At the optB88-vdW level, Ti2Rh (I4/mcm) (on the lattice of Zr2Rh) shows a density of electronic states g(E) within roughly 0.2 eV on either side of the Fermi level of 1.611 states/eV per atom.
As measured, unstrained NaGa4 (I4/mmm) has a volume of 20.17 Å³/atom (diffraction). According to PBE+D3(BJ), NaGa4 (I4/mmm) (-3.6% biaxial strain in the (001) plane) has an atomic volume of 18.6 Å³ per atom.
According to PBEsol, rhombohedral PbIn intermetallic (R$\bar{3}$m) has a mass density of 9.617 g cm⁻³, a mean NN distance of 3.377 angstrom, a cell length a of 3.377 angstrom, a cell parameter along the c axis of 16.89 angstrom and a mean bond length between the Pb site and its 6 nearest neighbours of 3.377 angstrom.
According to HSE06@PBE, monoclinic Mo$_2$W$_2$SSe$_7$ (Pm) (+3% biaxial strain in the (001) plane) has a theoretical VBM–CBM gap of 1.10 eV.
According to mBJ, monoclinic Mn$_2$CuSbSe$_4$ (Cm) has a magnetization M of 0.00 μ_B/atom.
According to LDA+U, orthorhombic MnSeO$_4$ (Pnma) (remark: not the ground state) has a theoretical VBM–CBM gap of 0.88 eV.
According to PBEsol, rhombohedral Pb$_3$Ge$_3$WO$_{12}$ (R3) (+2% biaxial strain in the (0001) plane) (remark: doubtful) has an effective mass of electrons of 2.12 m_e.
According to r2SCAN, Hg5Se4Te (I-4m2) (-3% uniaxial strain along [001]) has a cell length a of 4.507 angstrom, a cell parameter along the c axis of 30.20 angstrom, a mass density of 7.832 g cm⁻³, a mean NN distance of 2.701 angstrom, a smallest first-neighbour distance of tellurium of 2.810 angstrom and a maximum first-shell Te–neighbour separation r$_{max}$ of 2.810 angstrom.